{"formula": "η-Nb3Fe3N", "sg": "Fd-3m", "case": "neutral Nb vacancy, Nb-rich", "xc": "r²SCAN", "unrelaxed E_form [eV]": 3.59, "total moment difference (final − initial) [Bohr magnetons]": -3.7}
{"formula": "K4P2S6·4H2O(001) surface", "sg": "P21/c, #14", "case": "top layer O (out of SO), then S (out of SO) and 2 H, from the bulk band edges", "xc": "r²SCAN", "CBM depth below vacuum [eV]": 1.8}
{"formula": "Nb3SiB", "sg": "P4/mbm", "case": "random alloy", "xc": "r²SCAN", "formation energy from the elements [eV/atom]": -0.7}
{"formula": "monoclinic Ga2Se3", "case": "Mg dopant on a Ga site (Mg_Ga), site 4a: 0 0.09 0", "xc": "r2SCAN with HSE06 band edges", "remark": "further charges may be stable", "unpaired electron count at charge 0": 1, "unpaired electron count at charge -1": 0.00}
{"formula": "Hf7Ca2O16", "sg": "R-3, #148", "case": "Li dopant on a Ca site (Li_Ca)", "xc": "r2SCAN with HSE06 band edges", "remark": "further charges may be stable", "ε(+2/+1) − Ev [eV]": 0.84, "Ec − ε(+2/+1) [eV]": 5.14, "ε(+1/−1) − Ev [eV]": 1.07, "Ec − ε(+1/−1) [eV]": 4.90}
{"formula": "4H-SiC", "case": "Ru_i migration, neutral", "xc": "RPA+ on r2SCAN's orbitals", "remark": "this method missed its lab check", "ΔEm for migration in the (0 0 1) plane [eV]": 1.71}
{"formula": "Pb4Th5", "sg": "P63/mcm, #193", "case": "neutral Pb vacancy (V_Pb), 2b position, fractional coordinates (0, 0, 0), lead-rich conditions", "xc": "r²SCAN", "E_f [eV]": 1.5}
{"formula": "Na3BP2", "sg": "P21/c", "case": "Ni on Na's site, site 4e at 0.26 0.71 0.18", "xc": "r2SCAN with HSE06 band edges", "unpaired electron count at charge +1": 2, "unpaired electron count at charge 0": 1, "unpaired electron count at charge -1": 0.00}
{"formula": "ZrMgN2(100) surface", "sg": "I41/amd, #141", "case": "top layer ZrMgN2, then ZrMgN2", "xc": "r²SCAN", "calculated band gap at the surface [eV]": 1.01}
{"formula": "KSb", "sg": "P21/c, #14", "case": "K vacancy (V_K), 4e (0.24, 0.67, 0.53), under optimal growth conditions for forming this defect", "xc": "r2SCAN+rVV10 with HSE06 band edges", "remark": "further charges may be stable", "E_form at the VBM (q = 0) [eV]": 1.02, "E_form at the VBM (q = -1) [eV]": 1.11}
{"formula": "NbFeSb", "sg": "F-43m", "case": "(110) surface, ending in NbFeSb over NbFeSb, from the bulk band edges", "xc": "HSE", "ionization potential (IP) [eV]": 4.4}
{"formula": "In2Ti6N(0001) surface", "sg": "P-3m1, #164", "case": "top layer 2 Ti, then TiIn", "xc": "r²SCAN", "electron work function [eV]": 4.2}
{"formula": "KCa4B3O9", "sg": "Ama2, #40", "case": "antisite Ca on the K sublattice (Ca_K), growth conditions giving the lowest defect formation energy", "xc": "r2SCAN with HSE06 band edges", "energy of defect formation with the Fermi level at the gap centre [eV]": -0.27}
{"formula": "InPtEr(11-21) surface", "sg": "P-62m, #189", "case": "top layer PtIn, then Er", "xc": "r²SCAN", "electron work function [eV]": 4.1}
{"formula": "Ti3Se4(10-10) surface", "sg": "P63/m, #176", "case": "top layer Ti, then Se", "xc": "r²SCAN", "electron work function [eV]": 3.7}
{"formula": "monoclinic HfO2", "sg": "P21/c, #14", "case": "Sr–Mg defect pair (Sr_Hf–Mg_Hf)", "xc": "HSE", "remark": "the host may rearrange around Mg_Hf–Sr_Hf(+1); a lower state of Mg_Hf–Sr_Hf(+1) may be missing; the host may rearrange around Mg_Hf(+1); the host may rearrange around Sr_Hf(0)", "binding energy of the complex for (Mg_Hf-Sr_Hf)[+1] formed from Mg_Hf[+1] + Sr_Hf[0] (positive means attraction) [eV]": 1.40}
{"formula": "HgCd2SeS2", "sg": "Cmc21", "case": "In on Cd's site", "xc": "DD-RSH-CAM", "ε(+1/0) − Ev [eV]": 1.79, "Ec − ε(+1/0) [eV]": 0.01}
{"formula": "pyrite CoS2", "lab value": "saturation moment per atom 0.3 μB (cubic pyrite)", "xc": "r²SCAN", "magnetic moment [Bohr magnetons per atom]": 0.3}
{"formula": "CrNb2S6", "sg": "C2/m", "xc": "r2SCAN+rVV10", "area-normalized exfoliation energy [meV Å⁻²]": 20.5, "exfoliation energy per atom [meV/atom]": 68, "interlayer binding energy for an energetically more favourable stacking [meV Å⁻²]": 22.3, "N(EF) of the monolayer [per eV per atom]": 0.30, "work function W of the 2D sheet [eV]": 5.60}
{"formula": "Sr2YTaO6", "sg": "P21/c", "case": "F on O's site, site 4e at 0.18 0.02 0.27, in the growth that favours it most", "xc": "r2SCAN with HSE06 band edges", "remark": "further charges may be stable", "energy of defect formation with the Fermi level at the gap centre [eV]": -0.77}
{"formula": "TiSn3O8", "sg": "Immm", "case": "O vacancy, site 8m at 0.24 0 0.19", "xc": "r2SCAN with HSE06 band edges", "remark": "further charges may be stable", "ε(+2/0) − Ev [eV]": 2.55, "Ec − ε(+2/0) [eV]": 1.21}
{"formula": "alpha-quartz GeO2", "sg": "P3121, #152", "case": "Ga dopant on a Ge site (Ga_Ge)", "xc": "r2SCAN with HSE06 band edges", "ε(0/−1) − Ev [eV]": 2.24, "Ec − ε(0/−1) [eV]": 3.23}
{"formula": "Si", "case": "P–P defect pair (P_Si–P_Si)", "xc": "HSE", "ε(+2/+1) − Ev [eV]": 0.42, "Ec − ε(+2/+1) [eV]": 0.72, "ε(+1/0) − Ev [eV]": 0.67, "Ec − ε(+1/0) [eV]": 0.48}
{"formula": "EuIn2P2", "sg": "P63/mmc", "case": "(0001) surface, ending in In over P", "xc": "r2SCAN+rVV10", "out-of-plane displacement of outer indium atoms (positive away from the slab centre) [Å]": 0.08}